First-principles data

formula	space group	system	functional	remark	result	experimental value
VNBr	-	two-dimensional crystal	DFT (PBEsol)	-	largest local spin magnetic moment μ_spin 1.058 Bohr magnetons	-
SnSiGeAs4	P2, no. 3	(001) in-plane biaxial strain of -0.5%	DFT (PBEsol)	-	calculated band gap 0.00 eV	-
W2MoSi6	C2/m, no. 12	(001) in-plane biaxial strain of +1%	DFT (PBEsol)	-	energy difference ΔE with respect to the unstrained lattice 4.346 meV/atom; average in-plane normal stress (+ tensile, − compressive) 5.212 GPa	-
kappa-aluminum(III) oxide	-	(001) in-plane biaxial strain of +2%	DFT (PBE)	-	directionally averaged hole effective mass (harmonic mean) 1.402 m0	-
HfMoPb2S4	P-6m2, no. 187	+1.5% [1-100] uniaxial strain	rev-vdW-DF2	-	a-axis lattice constant 3.417 Å; lattice parameter c 18.11 Å; ρ_calc 7.479 g/cm^3; average distance from each atom to its closest neighbor 2.567 Å; shortest center-to-vertex distance in the Hf coordination polyhedron 2.533 Å; longest Hf bond length in the first coordination shell 2.541 Å	-
HfTiNbN3	P-3m1, no. 164	P-3m1 site ordering, fraction of unlike pairs = 0%	MS2	-	density of electronic states g(E) within roughly 0.4 eV on either side of the Fermi level 0.388 states/eV per atom	-
ordered In0.25Ga0.75Se0.5S0.5	P3m1, no. 156	(0001) in-plane biaxial strain of +3%, no out-of-plane cell relaxation	PBE+D3(BJ)	-	directionally averaged hole effective mass (harmonic mean) 0.215 m0; energy difference ΔE with respect to the unstrained lattice 14.16 meV/atom; average in-plane normal stress (+ tensile, − compressive) 3.031 GPa	-
Sn4PbSi3	Pmm2, no. 25	-	PET-OMat-S (machine-learned potential)	-	atomic volume 30.6 Å³/atom	-
LiCuSb	P63mc	-	DFT (PBEsol)	-	atomic volume 17.5 Å³/atom	-
ordered CdS0.8Se0.2	I4/mmm, no. 139	-	PW91	doubtful	density of electronic states g(E) within roughly 0.2 eV on either side of the Fermi level 0.058 states/eV per atom	-
AgTaO3	Pm-3m	-2% biaxial strain in the (001) plane	r2SCAN meta-GGA	-	atomic volume 12.1 Å³/atom	unstrained AgTaO3 (R3c): volume = 12.10 Å³/atom (diffraction)
In5AlAs6	Cm, no. 8	+3% [100] uniaxial strain	r2SCAN meta-GGA	-	longest In bond length in the first coordination shell 2.697 Å; avg. transverse strain εT -0.757 %	-